Q: What does DFT-HSE06 give for Gd3CuO6 in P-1, triclinic?
A: The HSE06 bulk modulus is 140 GPa, the HSE06 shear modulus G is 62 GPa and the Young's modulus calculated with HSE06 is 162 GPa.

Q: What does DFT-HSE06 give for calcite-type InBO3?
A: The HSE06 bulk modulus is 174 GPa, the HSE06 shear modulus G is 78 GPa and the Young's modulus calculated with HSE06 is 203 GPa.
In experiments on InBO3 (R-3c), the bulk modulus is 158 GPa (synchrotron powder XRD in a diamond anvil cell at room temperature).

Q: What does DFT-HSE06 give for Cu2Cd3P10 in R3m, rhombohedral?
A: The HSE06 bulk modulus is 68 GPa, the HSE06 shear modulus G is 45 GPa and the Young's modulus calculated with HSE06 is 110 GPa.

Q: What does DFT-HSE06 give for wurtzite-derived Mg2PN3?
A: The HSE06 bulk modulus is 164.2 GPa, the HSE06 shear modulus G is 95 GPa and the Young's modulus calculated with HSE06 is 239 GPa.

Q: What does HSE06+D3 give for CdZn4Se5 in I-4m2?
A: The HSE06 bulk modulus is 66 GPa, the HSE06 shear modulus G is 26 GPa, the Young's modulus calculated with HSE06 is 68 GPa, the vm is 2.418 km/s and the smallest directional shear modulus is 15.4 GPa.

Task: estimate the DFT-HSE06 result for monoclinic Ga2Se3.
Answer: HSE06 bulk modulus 32 GPa, HSE06 shear modulus G 22 GPa and Young's modulus calculated with HSE06 53 GPa
Experiment gives it a bulk modulus of 51 GPa (powder, high-pressure X-ray diffraction). Experiment gives Ga2Se3 (F-43m) a Young's modulus of 60.5 GPa (Berkovich nanoindentation).

Task: estimate the DFT-HSE06 result for CoTi2O5 in Cmcm, orthorhombic.
Answer: HSE06 bulk modulus 193 GPa, HSE06 shear modulus G 73 GPa and Young's modulus calculated with HSE06 194 GPa

Q: What does DFT-HSE06 give for LiSrP3O9 in P-1, triclinic?
A: The HSE06 bulk modulus is 46 GPa, the HSE06 shear modulus G is 31 GPa and the Young's modulus calculated with HSE06 is 75 GPa.